Simulation summary

LDA gives AsIn$_4$N$_2$Sb (Pmm2, orthorhombic) a mean atomic volume of 21.9 Å3/atom.

DSH gives C$_{16}$H$_{28}$N$_2$S$_2$Zn (C2, monoclinic) a calculated minimum vertical band gap of 4.841 eV.

r²SCAN+D3(BJ) predicts that Se$_{10}$Sn$_3$Ta$_2$ (P$\bar{3}$m1, trigonal) has a density of electronic states g(E) within roughly 0.4 eV on either side of the Fermi level of 0.275 states/eV per atom.

r2SCAN gives BrF$_6$K (R$\bar{3}$m, rhombohedral) a reciprocal of the direction-averaged inverse hole effective mass of 2.825 m_e.

AM05 gives Ag$_2$S$_2$SnTe (Cmc2$_1$, orthorhombic) (under uniaxial strain of +0.5% in the [100] direction) (remark: doubtful: the gap is so narrow that the bands may be crossed or inverted) a calculated band gap E$_g$ of 0.08 eV.

r2SCAN gives FeO$_6$PbTe (P$\bar{3}$1m, trigonal) (remark: doubtful) a magnetic moment per atom of 0.25 μB/atom.

HSE06 gives AsAu$_3$H$_3$La$_3$Sb$_2$ (R3, rhombohedral) a calculated minimum vertical band gap of 1.016 eV and a reciprocal of the direction-averaged inverse hole effective mass of 0.160 m_e.

LDA predicts that ordered LaCoSi$_{0.5}$Ge$_{0.5}$P (P2$_1$/m, monoclinic) (ferromagnetic order) has a magnetic moment per atom of 0.00 μB/atom.

HISS predicts that La$_3$N$_3$Ni$_2$P$_2$ (I4/mmm, tetragonal) has a calculated band gap E$_g$ of 0.00 eV.

BEEF-vdW gives C$_5$Ti$_2$WZr$_2$ (R$\bar{3}$m, rhombohedral) a density of electronic states g(E) within roughly 0.4 eV on either side of the Fermi level of 0.260 states/eV per atom.

PBEsol gives O$_6$RuSnSr$_2$ (C2/m, monoclinic) a mean atomic volume of 12.7 Å3/atom.

PBEsol gives Cu$_7$Pt$_5$ (Cmmm, orthorhombic) a mean atomic volume of 13.1 Å3/atom.

r2SCAN gives Mg$_2$O$_4$Ti (Imma, orthorhombic) (-1.6% biaxial strain parallel to (010)) a CBM effective mass of 1.71 m_e.

Experimentally, BN (hexagonal layered, P63/mmc) has a smallest direct gap of 6.36 eV (film, 300 K, photocurrent excitation spectroscopy). HSE06 predicts that BN (Fmm2, orthorhombic) (+3% shear deformation between [100] and [010]) (remark: doubtful: the k-points may have missed a band edge, or a crossing of bands) has a calculated minimum vertical band gap of 5.885 eV.

PET-MAD-S 1.6 (machine-learned potential) predicts that Ag$_6$NbZr (Amm2, orthorhombic) has a lowest zone-center optical phonon frequency (negative if imaginary) of -36.16 1/cm.

LDA predicts that AsHgSb (P3m1, trigonal) (+1% biaxial strain parallel to (0001)) (remark: doubtful: it relaxed to a cell whose proportions differ from the given one's by over 8%) has an energy difference ΔE with respect to the unstrained lattice of 1.412 meV atom⁻¹ and a mean biaxial stress (tension positive) of 0.898 GPa.